(110) ordered Sn₀.₅Ge₀.₅Se surface (#36), film 12.5 angstroms in thickness
functional: DFT-LDA
ionization potential: 4.7 eV

SbPbAsO₆ (#149)
functional: MACE-MPA-0 (machine-learned potential)
shear modulus (Hill average): 47.20 GPa
Young's modulus (Hill average): 122.2 GPa
elastic constant C11: 224.5 GPa
elastic constant C12: 99.41 GPa
elastic constant C13: 48.90 GPa
elastic constant C33: 117.2 GPa

B1 ZnO, S-for-O substitution (S_O), site fraction 1/16
functional: DFT (PBE)
lattice constant a: 4.385 Å
mean distance from the doped site to its 6 nearest neighbours: 2.339 Å
change in volume per atom: 3.931 %

Mg2Cd2Zn2SO5 (Cm)
functional: DFT (PBE)
formation energy: -1.5 eV/atom

CoIrSi₂ (#4)
functional: PET-OMat-S (machine-learned potential)
volume: 12 Å³/atom

GaBaLi₃Te₄ (#215), neutral vacant Li site (Va_Li), 36-atom supercell, referenced to the pure elements
functional: PBE+D3
remark: doubtful: it includes the strain energy of another functional's geometry
formation energy: 0.7 eV

MgSiO3 (C2/m), (100) surface, 5.2 Å film
functional: DFT (PBEsol)
ionization potential: 6.4 eV

Al₅Ag (#10)
functional: DFT (PBEsol)
theoretical band gap: 0.0 eV

(110) GeBiTe₂ surface (#10), film 6.2 angstroms in thickness
functional: DFT (PBE)
remark: doubtful
work function: 4.3 eV

GaFeF₅ (#12)
functional: DFT-LDA
largest spin moment on one atom: 3.606 μB

SiC (Imm2)
functional: DFT-LDA
remark: doubtful: the gap is so narrow that the bands may be inverted
electron effective mass: 0.32 m_e
experiment: SiC (phase not stated): electron mass 0.6 m_e (mean value)

(010) Mo₂WNb surface (#65), film 6.7 angstroms in thickness
functional: DFT (PBEsol)
work function: 4.8 eV

(10-10) w-BN surface (#186), film 11.0 angstroms in thickness
functional: HSEsol
theoretical band gap: 5.2 eV
experiment: bulk BN (phase not stated): band gap 6.4 eV (300 K, indirect)

Sn₃Ti₂S₁₀ (#12)
functional: MACE-MPA-0+D3(BJ) (machine-learned potential)
bulk modulus: 48 GPa

(100) β-GaInO₃ surface, film 12.9 angstroms in thickness
functional: DFT (PBE)
mean distance to the nearest neighbour: 1.930 Å
distance between the film's outermost nuclei: 10.80 Å
shortest distance between two atoms: 1.843 Å

In2SeS (P1)
functional: HSE06@PBE
theoretical widest gap near the Fermi level: 1.141 eV
theoretical gap between filled and empty levels: 1.141 eV

(100) Cu₅Ni₂ surface (#12), film 12.3 angstroms in thickness
functional: DFT (PBE)
density of states within about 0.2 eV of the Fermi level: 0.597 states/eV per atom

Cu3Au-type AuAg₃
functional: WC
volume: 17 Å³/atom

wurtzite HgS, neutral Hg antisite on the S site (Hg_S), 36-atom supercell
functional: DFT-LDA
theoretical gap between filled and empty levels: 0.117 eV

Ga₂BiYO₆ (#146), neutral native O interstitial (Oᵢ), 30-atom supercell, referenced to the pure elements
functional: MACE-MPA-0 (machine-learned potential)
formation energy: 1.0 eV

ordered Si₀.₅Ge₂.₅N₄ (#6), Sb-for-Ge substitution (Sb_Ge) (site 3 of 5), site fraction 1/10
functional: DFT (PBEsol)
substitution energy: 3.8 eV

orthorhombic OsB2 (Pmmn)
functional: DFT (PBEsol)
lattice constant a: 2.868 Å
lattice constant b: 4.675 Å
lattice constant c: 4.070 Å
experiment: a = 2.872, b = 4.684, c = 4.096 Å (diffraction, on the paper's own axes)

TaSiC₂ (#156)
functional: DFT (PBEsol)
formation energy: 0.0 eV/atom

2H-WSSe, 2D sheet, 2-layer stack
functional: PBE+D3(BJ)
theoretical band gap: 1.0 eV
experiment: WSSe (P3m1): optical gap 1.84 eV (film, 1 layer, photoluminescence band centre)